Computed values

CuZnAuSiTe₄ (I4̄)
functional: Boltzmann equation in r2SCAN+rVV10
off-diagonal share of the lattice thermal conductivity at 300 K from r2SCAN Boltzmann transport: 8.40 %
highest-to-lowest directional ratio of lattice thermal conductivity κl at 300 K obtained by solving the BTE with r2SCAN force constants: 1.42
lattice thermal conductivity along the least conductive direction at 300 K (BTE, r2SCAN): 0.82 W/m-K
⟨Γ/ω⟩ (phonon BTE, r2SCAN, 300 K): 3.53 %
κl,avg (300 K, phonon BTE, r2SCAN): 1.05 W/m-K

Mg₂Ge₃O₈ (C2/m)
functional: Boltzmann equation in r2SCAN
off-diagonal share of the lattice thermal conductivity at 300 K from r2SCAN Boltzmann transport: 2.52 %
highest-to-lowest directional ratio of lattice thermal conductivity κl at 300 K obtained by solving the BTE with r2SCAN force constants: 1.72
lattice thermal conductivity along the least conductive direction at 300 K (r2SCAN): 14.27 W/m-K
⟨Γ/ω⟩ (phonon BTE, r2SCAN, 300 K): 1.39 %
κl,avg (300 K, phonon BTE, r2SCAN): 19.14 W/m-K

scheelite-type hafnium germanate
functional: Boltzmann equation in r2SCAN
off-diagonal share of the lattice thermal conductivity at 300 K from r2SCAN Boltzmann transport: 2.99 %
highest-to-lowest directional ratio of lattice thermal conductivity κl at 300 K obtained by solving the BTE with r2SCAN force constants: 1.42
lattice thermal conductivity along the least conductive direction at 300 K (BTE, r2SCAN): 9.72 W/m-K
⟨Γ/ω⟩ (phonon BTE, r2SCAN, 300 K): 1.08 %
κl,avg (300 K, phonon BTE, r2SCAN): 12.46 W/m-K
r²SCAN κl,avg at T = 300 K and grain size d = 50 nm: 6.3 W/m-K

β-yttrium disilicate (C2/m)
functional: Boltzmann equation in r2SCAN
off-diagonal share of the lattice thermal conductivity at 300 K from r2SCAN Boltzmann transport: 3.52 %
ratio of the largest to the smallest principal lattice thermal conductivity at 300 K calculated with r2SCAN: 1.79
lattice thermal conductivity along the least conductive direction at 300 K (r2SCAN): 6.03 W/m-K
mean relative phonon linewidth at 300 K (r2SCAN): 1.7 %
κl,avg (300 K, phonon BTE, r2SCAN): 8.35 W/m-K
lab value: thermal conductivity = 6.3 W/(m K) (polycrystal, 295 K, steady-state thermoreflectance)

RuGa2 (Fddd)
functional: Boltzmann equation in r2SCAN
off-diagonal share of the lattice thermal conductivity at 300 K from r2SCAN Boltzmann transport: 3.44 %
highest-to-lowest directional ratio of lattice thermal conductivity κl at 300 K obtained by solving the BTE with r2SCAN force constants: 1.74
lattice thermal conductivity along the least conductive direction at 300 K (BTE, r2SCAN): 5.96 W/m-K
⟨Γ/ω⟩ (phonon BTE, r2SCAN, 300 K): 1.14 %
r²SCAN-calculated mean κph at 300 K: 7.54 W/m-K
lab value: thermal conductivity = 7 W/(m K) (polycrystal, 95% dense, 295 K, laser flash)

YAM (P2₁/c)
functional: Boltzmann equation in r2SCAN
off-diagonal share of the lattice thermal conductivity at 300 K from r2SCAN Boltzmann transport: 32.28 %
⟨Γ/ω⟩ (phonon BTE, r2SCAN, 300 K): 2.92 %

Ga2SnTe (I-42d)
functional: Boltzmann equation in r2SCAN+rVV10
off-diagonal share of the lattice thermal conductivity at 300 K from r2SCAN Boltzmann transport: 1.59 %
highest-to-lowest directional ratio of lattice thermal conductivity κl at 300 K obtained by solving the BTE with r2SCAN force constants: 1.15
lattice thermal conductivity along the least conductive direction at 300 K (BTE, r2SCAN): 8.48 W/m-K
⟨Γ/ω⟩ (phonon BTE, r2SCAN, 300 K): 1.20 %
κl,avg (300 K, phonon BTE, r2SCAN): 9.33 W/m-K
mean phonon thermal conductivity κph at 300 K and 20 nm grain size calculated using r2SCAN with van der Waals corrections: 2.15 W/m-K

Cs₂Pd₃S₄ (Fmmm)
functional: Boltzmann equation in r2SCAN
off-diagonal share of the lattice thermal conductivity at 300 K from r2SCAN Boltzmann transport: 2.50 %
ratio of the largest to the smallest principal lattice thermal conductivity at 300 K calculated with r2SCAN: 9.56
lattice thermal conductivity along the least conductive direction at 300 K (r2SCAN): 0.41 W/m-K
mean relative phonon linewidth at 300 K (r2SCAN): 1.4 %
κl,avg (300 K, phonon BTE, r2SCAN): 2.69 W/m-K

B20 ruthenium monosilicide
functional: Boltzmann equation in r2SCAN
off-diagonal share of the lattice thermal conductivity at 300 K from r2SCAN Boltzmann transport: 1.05 %
highest-to-lowest directional ratio of lattice thermal conductivity κl at 300 K obtained by solving the BTE with r2SCAN force constants: 1.00
lattice thermal conductivity along the least conductive direction at 300 K (BTE, r2SCAN): 16.02 W/m-K
mean relative phonon linewidth at 300 K (r2SCAN): 0.7 %
r²SCAN-calculated mean κph at 300 K: 16.02 W/m-K

cobalt blue (CoAl₂O₄)
functional: Boltzmann equation in r2SCAN
off-diagonal share of the lattice thermal conductivity at 300 K from r2SCAN Boltzmann transport: 3.21 %
mean relative phonon linewidth at 300 K (r2SCAN): 0.8 %

ordered MgSe₀.₅S₀.₅ (P4̄m2)
functional: Boltzmann equation in r2SCAN+rVV10
off-diagonal share of the lattice thermal conductivity at 300 K from r2SCAN Boltzmann transport: 0.39 %
highest-to-lowest directional ratio of lattice thermal conductivity κl at 300 K obtained by solving the BTE with r2SCAN force constants: 1.28
lattice thermal conductivity along the least conductive direction at 300 K (BTE, r2SCAN): 16.52 W/m-K
⟨Γ/ω⟩ (phonon BTE, r2SCAN, 300 K): 0.73 %
κl,avg (300 K, phonon BTE, r2SCAN): 19.60 W/m-K

InAsS₄ (I4̄)
functional: Boltzmann equation in r2SCAN+rVV10
off-diagonal share of the lattice thermal conductivity at 300 K from r2SCAN Boltzmann transport: 2.01 %
highest-to-lowest directional ratio of lattice thermal conductivity κl at 300 K obtained by solving the BTE with r2SCAN force constants: 1.54
lattice thermal conductivity along the least conductive direction at 300 K (BTE, r2SCAN): 2.19 W/m-K
⟨Γ/ω⟩ (phonon BTE, r2SCAN, 300 K): 1.25 %
κl,avg (300 K, phonon BTE, r2SCAN): 2.58 W/m-K
mean phonon thermal conductivity κph at 300 K and 20 nm grain size calculated using r2SCAN with van der Waals corrections: 1.04 W/m-K

CdInSbTe (R3m)
functional: Boltzmann equation in r2SCAN+rVV10
off-diagonal share of the lattice thermal conductivity at 300 K from r2SCAN Boltzmann transport: 1.08 %
highest-to-lowest directional ratio of lattice thermal conductivity κl at 300 K obtained by solving the BTE with r2SCAN force constants: 1.07
lattice thermal conductivity along the least conductive direction at 300 K (BTE, r2SCAN): 5.07 W/m-K
⟨Γ/ω⟩ (phonon BTE, r2SCAN, 300 K): 1.89 %
κl,avg (300 K, phonon BTE, r2SCAN): 5.30 W/m-K

KTiPSe₅ (C2/m)
functional: Boltzmann equation in r2SCAN+rVV10
off-diagonal share of the lattice thermal conductivity at 300 K from r2SCAN Boltzmann transport: 20.87 %
highest-to-lowest directional ratio of lattice thermal conductivity κl at 300 K obtained by solving the BTE with r2SCAN force constants: 2.35
lattice thermal conductivity along the least conductive direction at 300 K (BTE, r2SCAN): 0.40 W/m-K
⟨Γ/ω⟩ (phonon BTE, r2SCAN, 300 K): 5.44 %
κl,avg (300 K, phonon BTE, r2SCAN): 0.61 W/m-K

Zn3Ga2Se6 (R3)
functional: Boltzmann equation in r2SCAN
off-diagonal share of the lattice thermal conductivity at 300 K from r2SCAN Boltzmann transport: 1.72 %
highest-to-lowest directional ratio of lattice thermal conductivity κl at 300 K obtained by solving the BTE with r2SCAN force constants: 1.18
lattice thermal conductivity along the least conductive direction at 300 K (BTE, r2SCAN): 5.74 W/m-K
⟨Γ/ω⟩ (phonon BTE, r2SCAN, 300 K): 1.28 %
κl,avg (300 K, phonon BTE, r2SCAN): 6.09 W/m-K
r²SCAN κl,avg at T = 300 K and grain size d = 20 nm: 1.31 W/m-K

Al2SbSe4 (P4/nnc)
functional: Boltzmann equation in r2SCAN+rVV10
off-diagonal share of the lattice thermal conductivity at 300 K from r2SCAN Boltzmann transport: 5.93 %
highest-to-lowest directional ratio of lattice thermal conductivity κl at 300 K obtained by solving the BTE with r2SCAN force constants: 2.00
lattice thermal conductivity along the least conductive direction at 300 K (BTE, r2SCAN): 2.17 W/m-K
⟨Γ/ω⟩ (phonon BTE, r2SCAN, 300 K): 1.31 %
κl,avg (300 K, phonon BTE, r2SCAN): 2.89 W/m-K

zircon-type hafnium silicate
functional: Boltzmann equation in r2SCAN
off-diagonal share of the lattice thermal conductivity at 300 K from r2SCAN Boltzmann transport: 1.60 %
ratio of the largest to the smallest principal lattice thermal conductivity at 300 K calculated with r2SCAN: 1.15
lattice thermal conductivity along the least conductive direction at 300 K (r2SCAN): 19.34 W/m-K
mean relative phonon linewidth at 300 K (r2SCAN): 1.0 %
κl,avg (300 K, phonon BTE, r2SCAN): 20.31 W/m-K
lab value: thermal conductivity = 11 W/(m K) (polycrystal, 295 K)

Hf₃SnO₈ (P2)
functional: Boltzmann equation in r2SCAN
off-diagonal share of the lattice thermal conductivity at 300 K from r2SCAN Boltzmann transport: 3.00 %
highest-to-lowest directional ratio of lattice thermal conductivity κl at 300 K obtained by solving the BTE with r2SCAN force constants: 1.55
lattice thermal conductivity along the least conductive direction at 300 K (r2SCAN): 8.49 W/m-K
⟨Γ/ω⟩ (phonon BTE, r2SCAN, 300 K): 1.30 %
κl,avg (300 K, phonon BTE, r2SCAN): 11.41 W/m-K

Mg2InPN4 (Pmn21)
functional: Boltzmann equation in r2SCAN
off-diagonal share of the lattice thermal conductivity at 300 K from r2SCAN Boltzmann transport: 0.57 %
highest-to-lowest directional ratio of lattice thermal conductivity κl at 300 K obtained by solving the BTE with r2SCAN force constants: 1.35
lattice thermal conductivity along the least conductive direction at 300 K (BTE, r2SCAN): 25.04 W/m-K
⟨Γ/ω⟩ (phonon BTE, r2SCAN, 300 K): 0.58 %
κl,avg (300 K, phonon BTE, r2SCAN): 30.61 W/m-K

Bi₈Se₃ (R3̄m)
functional: Boltzmann equation in r2SCAN+rVV10
off-diagonal share of the lattice thermal conductivity at 300 K from r2SCAN Boltzmann transport: 10.64 %
⟨Γ/ω⟩ (phonon BTE, r2SCAN, 300 K): 2.78 %

CsDyZnTe₃ (Cmcm)
functional: Boltzmann equation in r2SCAN
off-diagonal share of the lattice thermal conductivity at 300 K from r2SCAN Boltzmann transport: 8.30 %
highest-to-lowest directional ratio of lattice thermal conductivity κl at 300 K obtained by solving the BTE with r2SCAN force constants: 4.26
lattice thermal conductivity along the least conductive direction at 300 K (BTE, r2SCAN): 0.34 W/m-K
mean relative phonon linewidth at 300 K (r2SCAN): 2.7 %
r²SCAN-calculated mean κph at 300 K: 0.872 W/m-K

ordered In₀.₅Al₀.₅Sb (I4̄2d)
functional: Boltzmann equation in r2SCAN
off-diagonal share of the lattice thermal conductivity at 300 K from r2SCAN Boltzmann transport: 0.66 %
highest-to-lowest directional ratio of lattice thermal conductivity κl at 300 K obtained by solving the BTE with r2SCAN force constants: 1.11
lattice thermal conductivity along the least conductive direction at 300 K (BTE, r2SCAN): 14.31 W/m-K
⟨Γ/ω⟩ (phonon BTE, r2SCAN, 300 K): 0.53 %
κl,avg (300 K, phonon BTE, r2SCAN): 15.38 W/m-K

TlAs₃O₈ (P3̄)
functional: Boltzmann equation in r2SCAN
off-diagonal share of the lattice thermal conductivity at 300 K from r2SCAN Boltzmann transport: 23.45 %
highest-to-lowest directional ratio of lattice thermal conductivity κl at 300 K obtained by solving the BTE with r2SCAN force constants: 3.66
lattice thermal conductivity along the least conductive direction at 300 K (BTE, r2SCAN): 0.43 W/m-K
⟨Γ/ω⟩ (phonon BTE, r2SCAN, 300 K): 7.96 %
κl,avg (300 K, phonon BTE, r2SCAN): 1.19 W/m-K
r²SCAN κl,avg at T = 300 K and grain size d = 20 nm: 1.1 W/m-K

RuTe2 (Pa-3)
functional: Boltzmann equation in r2SCAN
off-diagonal share of the lattice thermal conductivity at 300 K from r2SCAN Boltzmann transport: 2.00 %
highest-to-lowest directional ratio of lattice thermal conductivity κl at 300 K obtained by solving the BTE with r2SCAN force constants: 1.00
lattice thermal conductivity along the least conductive direction at 300 K (BTE, r2SCAN): 16.97 W/m-K
⟨Γ/ω⟩ (phonon BTE, r2SCAN, 300 K): 0.20 %
r²SCAN-calculated mean κph at 300 K: 17.0 W/m-K

BaSe3 (P-421m)
functional: Boltzmann equation in r2SCAN
off-diagonal share of the lattice thermal conductivity at 300 K from r2SCAN Boltzmann transport: 9.10 %
highest-to-lowest directional ratio of lattice thermal conductivity κl at 300 K obtained by solving the BTE with r2SCAN force constants: 1.10
lattice thermal conductivity along the least conductive direction at 300 K (BTE, r2SCAN): 0.96 W/m-K
⟨Γ/ω⟩ (phonon BTE, r2SCAN, 300 K): 3.55 %
κl,avg (300 K, phonon BTE, r2SCAN): 1.02 W/m-K
r²SCAN κl,avg at T = 300 K and grain size d = 20 nm: 0.593 W/m-K
lab value: thermal conductivity = 1.07 W/(m K) (polycrystal, 295 K, total thermal conductivity of a semiconductor)

Mg₂In₂Se₄S (P3̄m1)
functional: Boltzmann equation in r2SCAN+rVV10
off-diagonal share of the lattice thermal conductivity at 300 K from r2SCAN Boltzmann transport: 6.29 %
mode-averaged phonon linewidth normalized by frequency at 300 K in r2SCAN with van der Waals corrections: 5.5 %

CaRh₂O₄ (Pnma)
functional: Boltzmann equation in r2SCAN
off-diagonal share of the lattice thermal conductivity at 300 K from r2SCAN Boltzmann transport: 3.39 %
highest-to-lowest directional ratio of lattice thermal conductivity κl at 300 K obtained by solving the BTE with r2SCAN force constants: 3.39
lattice thermal conductivity along the least conductive direction at 300 K (BTE, r2SCAN): 7.41 W/m-K
⟨Γ/ω⟩ (phonon BTE, r2SCAN, 300 K): 1.36 %
κl,avg (300 K, phonon BTE, r2SCAN): 14.43 W/m-K
r²SCAN κl,avg at T = 300 K and grain size d = 20 nm: 5.5 W/m-K

RbYTe₂ (P6₃/mmc)
functional: Boltzmann equation in r2SCAN+rVV10
off-diagonal share of the lattice thermal conductivity at 300 K from r2SCAN Boltzmann transport: 3.28 %
highest-to-lowest directional ratio of lattice thermal conductivity κl at 300 K obtained by solving the BTE with r2SCAN force constants: 1.57
lattice thermal conductivity along the least conductive direction at 300 K (BTE, r2SCAN): 1.97 W/m-K
⟨Γ/ω⟩ (phonon BTE, r2SCAN, 300 K): 1.38 %
κl,avg (300 K, phonon BTE, r2SCAN): 2.73 W/m-K

Mg2InSbO6 (R3)
functional: Boltzmann equation in r2SCAN
off-diagonal share of the lattice thermal conductivity at 300 K from r2SCAN Boltzmann transport: 2.00 %
highest-to-lowest directional ratio of lattice thermal conductivity κl at 300 K obtained by solving the BTE with r2SCAN force constants: 1.10
lattice thermal conductivity along the least conductive direction at 300 K (BTE, r2SCAN): 11.20 W/m-K
⟨Γ/ω⟩ (phonon BTE, r2SCAN, 300 K): 1.20 %
κl,avg (300 K, phonon BTE, r2SCAN): 11.57 W/m-K
r²SCAN κl,avg at T = 300 K and grain size d = 20 nm: 3.32 W/m-K

HgCd₂O₃ (R3̄m)
functional: Boltzmann equation in r2SCAN
off-diagonal share of the lattice thermal conductivity at 300 K from r2SCAN Boltzmann transport: 4.97 %
ratio of the largest to the smallest principal lattice thermal conductivity at 300 K calculated with r2SCAN: 1.36
lattice thermal conductivity along the least conductive direction at 300 K (r2SCAN): 5.12 W/m-K
mean relative phonon linewidth at 300 K (r2SCAN): 4.4 %
κl,avg (300 K, phonon BTE, r2SCAN): 5.74 W/m-K

Cs2TeSe3 (P21/c)
functional: Boltzmann equation in r2SCAN+rVV10
off-diagonal share of the lattice thermal conductivity at 300 K from r2SCAN Boltzmann transport: 39.99 %
highest-to-lowest directional ratio of lattice thermal conductivity κl at 300 K obtained by solving the BTE with r2SCAN force constants: 1.23
lattice thermal conductivity along the least conductive direction at 300 K (BTE, r2SCAN): 0.23 W/m-K
⟨Γ/ω⟩ (phonon BTE, r2SCAN, 300 K): 6.94 %
κl,avg (300 K, phonon BTE, r2SCAN): 0.27 W/m-K

Li2CaGeO4 (I-42m)
functional: Boltzmann equation in r2SCAN
off-diagonal share of the lattice thermal conductivity at 300 K from r2SCAN Boltzmann transport: 4.53 %
highest-to-lowest directional ratio of lattice thermal conductivity κl at 300 K obtained by solving the BTE with r2SCAN force constants: 1.55
lattice thermal conductivity along the least conductive direction at 300 K (BTE, r2SCAN): 5.70 W/m-K
⟨Γ/ω⟩ (phonon BTE, r2SCAN, 300 K): 1.89 %
κl,avg (300 K, phonon BTE, r2SCAN): 7.79 W/m-K
r²SCAN κl,avg at T = 300 K and grain size d = 20 nm: 4.08 W/m-K